We ran r2SCAN on Ti2PdPtZn2In2 (space group P-4m2) and found that its lowest Γ-point phonon frequency excluding acoustic modes (imaginary reported as negative) is -36.31 cm-1.
We ran HSE06+D3 on alpha-CF4 (pressure: 2 GPa) (remark: doubtful: the pseudopotential, basis or grid may have caused an error) and found that its unit-cell edge length a is 8.121 Å, its unit-cell parameter b is 4.048 Å, its lattice parameter c is 7.874 Å, its crystal density is 2.577 g/cm^3 and its relative change in volume ΔV/V0 is -15.50 %. When CF4 (C2/c) is measured, a = 8.435, b = 4.32, c = 8.48 Å (diffraction, on the paper's own axes).
We ran HSE06 on AgPt2Si (space group C2/m) and found that its DOS near EF (about ±0.2 eV) is 0.219 states/eV per atom.
When SrCaPt3Zn (space group R3m) (-1.5% uniaxial strain along [1-100]) is calculated with HSE06, the mean atomic volume is 19.1 Å3/atom.